TlHgCl3 (Pnma): theory against experiment

### Band gap
| source | value | notes |
|---|---|---|
| rVV10 | 2.08 eV | calculated |
| r²SCAN0, on the r²SCAN+rVV10 structure | 4.40 eV | calculated |
| mTASK, on the r²SCAN+rVV10 structure | 3.62 eV | calculated |
| r²SCAN+D4 | 3.00 eV | calculated |
| PBE0 | 4.80 eV | calculated |
| PBEsol with ACBN0's U's, on the r²SCAN+rVV10 structure | 2.86 eV | calculated |
| r²SCANh, on the r²SCAN+rVV10 structure | 3.42 eV | calculated |
| LAK | 3.13 eV | calculated |
| HSE06 | 3.64 eV | calculated |
| r²SCAN-L | 2.82 eV | calculated |
| HSE06 with spin-orbit coupling | 3.72 eV | calculated |
| evGW0, on the r²SCAN+rVV10 structure | 4.57 eV | calculated |
| PBEsol | 2.54 eV | calculated |
| LDA | 2.05 eV | calculated |
| measured | 2.74 eV | single crystal, 292 K, optical absorption edge |